compound & space group & system & functional & remark & result & expt. \\
\hline
antiperovskite Sc₃InN & - & - & PBE & - & formation energy from the elements -1.2 eV per atom & - \\
Ta2Nb4AsP5 & Cm & +0.5% uniaxial strain along [001] & PBE & - & maximum first-shell P–neighbour separation r_max 2.572 Å; avg. transverse strain εT -0.185 % & - \\
Ta₂Ru₂CN₃ & C2/m & - & PBEsol & - & average volume per atom 10 Å³/atom & - \\
IrPd & P3̄m1 & fixed NiPd cell & PBE & - & average nearest-neighbor distance 2.637 Å; ⟨dNN⟩ (Ir site, 12-fold coordination) 2.659 Å & - \\
hexagonal germania & - & - & PBE & - & effective mass of electrons 0.42 m_0 & - \\
BiIn₂GaSe₆ & R3 & - & PBE & - & formation energy from the elements -0.4 eV per atom & - \\
TaSiC₂ & P3m1 & - & MACE-MPA-0 (machine-learned potential) & - & formation energy from the elements 0.0 eV per atom & - \\
Pb2ZrTiO6 & R3m & - & SevenNet-l3i5 (machine-learned potential) & - & average volume per atom 14 Å³/atom & - \\
Mg₃Sc & P6₃/mmc & - & LAK & doubtful & DOS near EF (about ±0.2 eV) 0.635 states/eV per atom & - \\
AuAg₂In & P3m1 & biaxially strained by +2.4% in the (112̄0) plane & PBE & doubtful & mean Fermi speed 9.918 10⁵ m/s; elastic strain energy 2.531 meV per atom & - \\
KMgSb & P4/nmm & biaxially strained by -3% in the (001) plane & LDA & - & elastic strain energy 10.57 meV per atom; mean in-plane stress (negative in compression) -1.988 GPa & - \\
TaWO₄ & P6̄m2 & - & PBEsol & - & DOS near EF (about ±0.2 eV) 0.501 states/eV per atom & - \\
ordered Sn₀.₄Si₀.₆C & Cm & - & MACE-MPA-0 (machine-learned potential) & - & incompressibility 178 GPa & - \\
PdNiSi₂ & Pmm2 & uniaxially strained by -1.5% along [001] & r²SCAN & - & theoretical bandgap energy 0.0 eV & - \\
LaScTa₂S₈ & Cm & - & PBE & doubtful & effective mass of electrons 0.63 m_0 & - \\
h-boron nitride & P6₃/mmc & uniaxial [0001] strain of -2.4%, laterally clamped & rev-vdW-DF2 & - & average nearest-neighbor distance 1.449 Å; min. N–1NN distance 1.449 Å; maximum first-shell N–neighbour separation r_max 1.449 Å & - \\
Ni₂CuSn & Amm2 & at 1.5 GPa & CHGNet 0.3.0 (machine-learned potential) & - & average volume per atom 13 Å³/atom & Ni2CuSn (Fm-3m) at ambient pressure: volume 13.05 Å³/atom (diffraction) \\
CuAu-ordered In₀.₅Ga₀.₅Sb & P4̄m2 & - & PBE0 & doubtful: the run may have ended in a false, metastable or unconverged electronic or spin state & theoretical direct gap Eg,dir 0.376 eV & In0.5Ga0.5Sb (alloy, F-43m): band gap 0.34 eV \\
HfVO₄ & R3̄m & - & r²SCAN & - & average volume per atom 10 Å³/atom & - \\
NbPtS4 & P2/m & at 0.5 GPa & PBE+D3(BJ) & - & average volume per atom 19 Å³/atom & - \\
manganese diselenide & Fd3̄m & fixed MnS₂ cell & PBE & - & average nearest-neighbor distance 2.424 Å; ⟨dNN⟩ (Se site, 3-fold coordination) 2.424 Å & - \\
ordered Sn₀.₅Ge₀.₅ & P6̄m2 & biaxially strained by +1% in the (112̄0) plane & GFN1-xTB (tight binding) & - & elastic strain energy 1.909 meV per atom; mean in-plane stress (negative in compression) 1.044 GPa & - \\
MoTaSi₂ & Pmm2 & at 2.5 GPa & PBE & - & DOS near EF (about ±0.4 eV) 0.570 states/eV per atom & - \\
YSc₂AlN₄ & Pm & - & LAK & - & mh* (harmonic average over directions) 0.568 m_0 & - \\
ZnHgSSe & P3m1 & at 1 GPa & LDA (VWN) & doubtful: the gap is so narrow that the bands may be crossed or inverted & theoretical direct gap Eg,dir 0.071 eV & - \\
sphalerite-type cadmium selenide & - & uniaxially strained by -3% along [001] & PET-OMat-S (machine-learned potential) & - & lowest zone-centre optic mode frequency (negative when imaginary) 154.0 cm-1 & - \\
ordered Cd₀.₅Hg₀.₅S & R3m & - & PBEsol & - & cell length a 4.148 Å; c-axis lattice parameter 20.26 Å; D_calc 6.223 g/cm^3; average nearest-neighbor distance 2.534 Å & - \\
LaGd₃S₆ & P3m1 & - & PBE & - & D_calc 5.367 g/cm^3; average nearest-neighbor distance 2.793 Å; cell length a 4.486 Å; c-axis lattice parameter 14.25 Å; first-shell ⟨d⟩ at the S site 3.026 Å & - \\
YNi₂Si₂ & I4/mmm & - & PBE & - & c33 222.0 GPa; c44 86.48 GPa; Poisson's ratio from the Hill-averaged bulk and shear moduli 0.275; polycrystalline longitudinal sound velocity 6.341 km s⁻¹; isotropic aggregate VS 3.532 km s⁻¹; elastic-constant Debye temperature TD 473.9 K & - \\
Pb₄SSeTe₂ & Pmm2 & +1.6% biaxial (001) strain at constant perpendicular cell length & optB86b-vdW & doubtful: the result may have an error that comes from the set-up or the analysis & effective mass of electrons 0.15 m_0 & - \\
CaOsO3 & I4/mcm & +2.25% uniaxial strain along [110] & PBE & - & theoretical bandgap energy 0.0 eV & - \\
Mg₂PtPb & P6₃/mmc & - & TPSS & - & DOS near EF (about ±0.2 eV) 0.198 states/eV per atom & - \\